| compound | space group | system | observed | functional | remark | highest-frequency Γ mode without LO–TO splitting [cm^-1] |
|---|---|---|---|---|---|---|
| Al<sub>4</sub>Cu<sub>3</sub>Pt | P4/mmm | - | - | PBEsol | without LO-TO splitting | 383 |
| Pt<sub>2</sub>PdPbO<sub>6</sub> | Cmmm | - | - | MACE-MPA-0 (machine-learned potential) | without LO-TO splitting | 566 |
| SnPb<sub>4</sub>Se<sub>2</sub>Te<sub>3</sub> | R3m | -4.5% biaxial strain parallel to (0001) | - | GFN1-xTB (tight binding) | without LO-TO splitting | 213 |
| RuPd5 | P-62m | -1.5% uniaxial strain along [11-20] | - | PBEsol | without LO-TO splitting | 230 |
| Mg3Ca | Pm-3m | on the lattice of Mg3Y | - | WC | without LO-TO splitting | 251 |
| Mg2Zn3STe4 | R3m | +1% biaxial strain in the (11-20) plane | - | r2SCAN | without LO-TO splitting | 353 |
| L12 Rh<sub>3</sub>Ti | - | uniaxial strain ∥ [111]: +3% | - | PBEsol | without LO-TO splitting | 235 |
| ZnLiRbF<sub>6</sub> | P312 | - | - | PBEsol | without LO-TO splitting | 464 |
| Ni<sub>2</sub>PtFe<sub>3</sub> | Cmmm | - | - | PBEsol | without LO-TO splitting | 274 |
| Cu<sub>2</sub>SiSe<sub>3</sub> | Imm2 | - | - | PBEsol | without LO-TO splitting | 414 |
| TiBe<sub>5</sub> | P6/mmm | - | - | optPBE-vdW | without LO-TO splitting | 745 |
| CaIn4Sb2 | R-3m | - | - | PET-OMAD-S (machine-learned potential) | without LO-TO splitting | 165 |
| CdBe<sub>4</sub>Te<sub>5</sub> | I-4m2 | uniaxial strain ∥ [001]: +1.6% | - | r2SCAN | without LO-TO splitting | 511 |
| Ga<sub>5</sub>In<sub>2</sub>P<sub>7</sub> | R3m | - | - | r2SCAN | without LO-TO splitting | 387 |
| Al<sub>2</sub>AgCuCo<sub>4</sub> | Cmmm | +1.5% biaxial strain parallel to (001) | - | EAM (force field) | without LO-TO splitting | 323 |
| SrIn5 | P6/mmm | +1.12% shear strain between [11-20] and [0001] | - | HSE06 | without LO-TO splitting | 128 |
| Ni<sub>3</sub>Co | R-3m | - | - | PET-OMat-S (machine-learned potential) | without LO-TO splitting | 295 |
| IrCa<sub>2</sub>B | R3m | - | - | PBEsol | without LO-TO splitting | 573 |
| TaAgAl | I4mm | - | - | PET-OMat-S (machine-learned potential) | without LO-TO splitting | 300 |
| InCu<sub>2</sub>Au<sub>3</sub> | P-6m2 | - | - | PET-OMat-S (machine-learned potential) | without LO-TO splitting | 209 |
| brookite titania | - | uniaxial strain ∥ [001]: +0.8% | unstrained TiO2 (rutile, P42/mnm): highest zone-centre phonon = 826 cm⁻¹ (Raman) | r2SCAN+D3(BJ)-ATM | without LO-TO splitting | 861 |
| potassium azide | R-3m | - | KN3 (I4/mcm): highest zone-centre phonon = 2002 cm⁻¹ (infrared) | WC | without LO-TO splitting | 2069 |
| Heusler TiFe2Sn | Fm-3m | +3.6% shear strain between [001] and [110] | - | MACE-MPA-0 (machine-learned potential) | without LO-TO splitting | 253 |
| CoZr<sub>2</sub> | I4/mcm | - | - | PBEsol | without LO-TO splitting | 206 |
| AgTiB | Cmcm | -2.4% biaxial strain parallel to (100) | - | MACE-MPA-0 (machine-learned potential) | without LO-TO splitting | 811 |
| Pb<sub>3</sub>Ru<sub>5</sub> | Cmmm | - | - | PET-OMat-S (machine-learned potential) | without LO-TO splitting | 182 |
| Ga<sub>5</sub>P<sub>3</sub>As<sub>2</sub> | C2 | - | - | r2SCAN | without LO-TO splitting | 379 |
| Al<sub>2</sub>Hf<sub>3</sub>B<sub>4</sub> | R32 | - | - | PET-OMAD-S (machine-learned potential) | without LO-TO splitting | 741 |
| MgCd<sub>2</sub>SeTe<sub>2</sub> | Cm | - | - | PET-MAD-S 1.6 (machine-learned potential) | without LO-TO splitting | 276 |
| Cu<sub>6</sub>BSn<sub>2</sub> | Fm-3m | - | - | HSE06 | without LO-TO splitting | 493 |
| GaIn<sub>2</sub>La<sub>3</sub> | P-3m1 | uniaxial strain ∥ [11-20]: +0.75% | - | r2SCAN | without LO-TO splitting | 143 |
| Cs2Na2HfSe3S | P1 | - | - | PET-OMAD-S (machine-learned potential) | without LO-TO splitting | 364 |